DFT results

Calculations on CuMnO2 (C2/m, #12) with LAK yield an incompressibility of 118 GPa. In the lab, CuMnO2 (C2/m) shows a bulk modulus of 116 GPa (monoclinic distorted delafossite, powder, synchrotron XRD in diamond anvil cell).
With r²SCAN+D3, we obtain for beta-silver iodide (P63mc, #186) an incompressibility of 31 GPa. In experiments on AgI (P63mc), the bulk modulus is 24 GPa (B4, 295 K).
Calculations on γ-copper(I) iodide with DFT (r2SCAN) yield an incompressibility of 44 GPa. When it is measured, the bulk modulus is 35.5 GPa.
Calculations on B1 magnesium sulfide with SCAN yield an incompressibility of 81 GPa. When MgS (Fm-3m) is measured, the bulk modulus is 78.9 GPa (powder, high-pressure equation of state).
With r²SCAN, Reuss's bound, as under hydrostatic pressure, we obtain for monoclinic zirconia (P21/c, #14) an incompressibility of 176 GPa. In the lab, it shows a bulk modulus of 210 GPa (ZrO2 type, 7-coordinated).
With BEEF-vdW, we obtain for rock-salt rubidium iodide an incompressibility of 10 GPa. Experimentally, it has a bulk modulus of 10.6 GPa (300 K).
Calculations on La3S4 (I-43d, #220) with vdW-DF2 yield an incompressibility of 63 GPa. Measurements on it find a bulk modulus of 74 GPa.
Calculations on rock-salt TaC (Fm-3m) with OFR2 yield an incompressibility of 337 GPa. Experimentally, it has a bulk modulus of 330 GPa (298 K, isothermal).